According to MS2, cubic ZrB12 in Fm-3m has a bulk modulus of 246 GPa. When it is measured, the bulk modulus is 234 GPa (from elastic constants measured at low temperature).